DFT results

rev-vdW-DF2 run on ordered Zr0.25Ti0.75O2 in #21, ε_[010] = +1.5%, uniaxial finished: calculated Eg^dir = 2.253 eV
DFT (PBEsol) run on CaCdAsI in #25, ε_[001] = +1%, uniaxial finished: calculated Eg^dir = 1.363 eV
rev-vdW-DF2 run on ordered WS0.75Se1.25 in #156, +2% biaxial strain parallel to (0001), zero out-of-plane strain finished: calculated Eg^dir = 0.776 eV
DFT-LDA run on 2H-copper(I) gallium oxide finished: calculated Eg^dir = 1.831 eV; vs measured: CuGaO2 (Pna21): band gap 1.47 eV (powder, diffuse reflectance absorption edge)
HSE06@PBE run on monoclinic indium(II) selenide in #12 finished: calculated Eg^dir = 1.857 eV; vs measured: InSe (hexagonal layered): smallest direct gap 1.4 eV
GW (G0W0 from PBE) run on InGaN2 in P3m1 finished: calculated Eg^dir = 0.895 eV; vs measured: In0.5Ga0.5N (alloy, wurtzite, P63mc): band gap 1.75 eV (film, 295 K, optical absorption)
HSE06@PBE run on ordered Ge0.75Si0.25O2 in #12, ε_[001] = +2%, uniaxial finished: calculated Eg^dir = 4.245 eV
DFT (PBEsol) run on Al3P2As in #156, +1.5% (10-10) biaxial strain finished: calculated Eg^dir = 2.195 eV
PBE+D3(BJ) run on ordered W0.75Mo0.25S2 in #187, -3% (0001) biaxial strain finished: calculated Eg^dir = 1.879 eV; vs measured: W0.75Mo0.25S2 (alloy, P63/mmc): band gap 2.27 eV (1 layer, 300 K, scanning tunnelling spectroscopy)
optB88-vdW run on h-boron nitride in #194 finished: calculated Eg^dir = 3.474 eV; vs measured: BN (hexagonal (h-BN), P63/mmc): smallest direct gap 6.4 eV (film, 300 K, photocurrent spectroscopy)
DFT-LDA run on Sc3Y2Al3N8 in Cm, -2.4% biaxial strain in the (010) plane finished: calculated Eg^dir = 0.916 eV
DFT (PBE) run on TlI (thallium monoiodide), two-dimensional (2D) nanosheet, under an in-plane biaxial strain of +1.5% finished: calculated Eg^dir = 2.819 eV
HSE06@PBE run on ordered Hf0.75Zr0.25O2 in #1 finished: calculated Eg^dir = 6.378 eV
PBE+U run on ZnZrO3 (zinc zirconate) in #161 finished: calculated Eg^dir = 4.046 eV
HSE06@PBE run on Mg3CdF8 in Pmmm, on the lattice of Mg3ZnF8 finished: calculated Eg^dir = 7.574 eV
WC run on InGaAsP in Cm, -1% biaxial strain in the (010) plane finished: calculated Eg^dir = 0.164 eV
AM05 run on t-hafnium(IV) oxide, shear strain of +1.5% between the [100] and [001] directions finished: calculated Eg^dir = 4.730 eV; vs measured: unstrained HfO2 (phase not stated): smallest direct gap 5.9 eV
DFT (PBE) run on ScAl2N3 in #186, shear strain of +2.25% between the [1-100] and [11-20] directions finished: calculated Eg^dir = 3.266 eV
DFT-LDA run on MgSn2O4 in C2/m finished: calculated Eg^dir = 1.047 eV
HSE06@PBE run on BaGeO3 (barium metagermanate) in #194 finished: calculated Eg^dir = 5.506 eV
HSE06@PBE run on ordered ZnSn0.5Ge0.5O3 in #146, +2% (0001) biaxial strain finished: calculated Eg^dir = 3.183 eV
HSE06@PBE run on Pb3SnI8 in P3m1 finished: calculated Eg^dir = 2.596 eV
DFT (PBE) run on matlockite-type SrFCl in #129 finished: calculated Eg^dir = 5.944 eV
PBE+D3(BJ) run on ordered W0.5Mo0.5S2 in #187, shear strain of +1.8% between the [1-100] and [0001] directions finished: calculated Eg^dir = 1.531 eV; vs measured: unstrained W0.5Mo0.5S2 (alloy, P63/mmc): smallest direct gap 1.86 eV (300 K, A exciton transition energy, exciton binding not added)